formula	space group	case	experimental value	method	result
cubic ordered Ge0.875Si0.125	P-43m	-	-	r2SCAN meta-GGA	E_form 0.00 eV/atom
tetragonal Nb3Au2	I4/mmm	+1.5% uniaxial strain parallel to [100]	unstrained Nb3Au2 (I4/mmm): a = 3.38, c = 15.18 Å (diffraction)	r2SCAN meta-GGA	c 15.23 angstrom; ρ 12.58 g/cm³; mean distance to the closest neighbouring atom 2.849 angstrom; min. Au–1NN distance 2.847 angstrom; maximum distance from Au to its first-shell neighbors 3.453 angstrom; average transverse strain -0.555 %
orthorhombic LaAg3In2	Cmmm	-	-	PET-MAD-S 1.6 (machine-learned potential)	incompressibility 75 GPa
Ra2LaMoO6	Fm-3m	-1.5% biaxial strain in the (001) plane, other dimensions held	-	SCAN+rVV10	density of states within about 0.2 eV of the Fermi energy 0.383 states/eV per atom; E(ε) − E(0) 8.572 meV/atom; average of the two in-plane principal stresses (tension taken as positive) -5.565 GPa